Simulation summary

At the r2SCAN+SOC level, the (100) surface plane of tetragonal MgHfBi intermetallic in #129 (8.7 Å thin film) shows a calculated Eg of 0.00 eV.
At the rVV10 level, orthorhombic Ga2TeSe in #62 (remark: doubtful: the gap is so narrow that the bands may be crossed or inverted) shows a calculated Eg of 0.13 eV. In experiments on GaTe0.5Se0.5 (alloy, monoclinic, C2/m), the band gap is 1.8 eV (nanostructure, photoluminescence).
At the HSE06 level, monoclinic Ti3MoCo2SiGe2 in #6 shows a calculated Eg of 0.00 eV.
At the N12-SX level, trigonal MgCd3STe3 in #156 shows a calculated Eg of 1.70 eV.